hexagonal Ba1 Ga2 Pd3 (P6/mmm) by AM05 → cell volume per atom 18.8 Å³/atom
AlB2-type yttrium diboride (P6/mmm) by LDA → cell volume per atom 11.5 Å³/atom; vs lab value: volume 11.98 Å³/atom (diffraction)
monoclinic ordered Li2ZrSe1.5S1.5 (Cm) by PET-OMat-S+D3(BJ) (machine-learned potential) → cell volume per atom 19.9 Å³/atom
hexagonal As1 Be1 Na1 (P63/mmc) by PBEsol+D3(BJ) → cell volume per atom 17.5 Å³/atom; vs lab value: volume 18.85 Å³/atom (diffraction)